Ir2Ni (space group P-3m1), +1% uniaxial strain along [11-20]
functional: MACE-MPA-0 (machine-learned potential)
remark: without LO-TO splitting
highest-frequency Γ mode without LO–TO splitting: 222 cm^-1

NbScSr2O6 (space group C2/m)
functional: PBEsol
atomic volume: 12.9 Å3/atom

Pt2TiS3Se3 (space group Cm), in the unit cell of HfPt2S3Se3
functional: HISS+SOC
calculated band gap: 1.43 eV

Zn3CuIr2 (space group Cmmm)
functional: LDA
calculated band gap: 0.00 eV

RbHI2 (space group I4/mcm)
functional: HSE06+BSE
Eb^exc of the direct-exciton ground state: 0.743 eV
lowest dipole-allowed exciton energy: 4.095 eV
refractive index at 589 nm including excitonic effects: 2.120

GaAlB2P4 (space group Amm2)
functional: PET-MAD-S 1.6 (machine-learned potential)
lowest zone-centre optic mode frequency (negative when imaginary): 118.8 cm^-1

In5GaAs3PSb2 (space group P1)
functional: LDA
ΔHf: -0.16 eV atom⁻¹

Ta2HfAsP2 (space group Amm2)
functional: PBEsol
lowest zone-centre optic mode frequency (negative when imaginary): 105.4 cm^-1
electron-phonon coupling constant λ: 0.415
mean free path le of conduction electrons at 300 K: 3.599 nm

Al3Cu2W3 (space group P3m1)
functional: PBEsol
intrinsic resistivity at 300 K: 87.0 uOhm cm

Be2Cd3Se2Te3 (space group R3m)
functional: PET-OMAD-S (machine-learned potential)
isotropic shear modulus μ (Hill approximation): 16.82 GPa
Young's modulus E in the Hill approximation: 45.23 GPa
elastic constant C11: 65.78 GPa
elastic constant C12: 34.85 GPa
elastic constant C13: 34.96 GPa
elastic constant C33: 104.8 GPa

Fe2LaCaC2 (space group Imma)
functional: BEEF-vdW
ΔHf: -0.11 eV atom⁻¹

ordered PbSe0.5Te0.5 (space group Pmm2)
functional: rMS-RPBEl
calculated band gap: 0.59 eV
expt.: PbSe0.5Te0.5 (alloy, Fm-3m): band gap 0.3 eV (300 K, optical gap)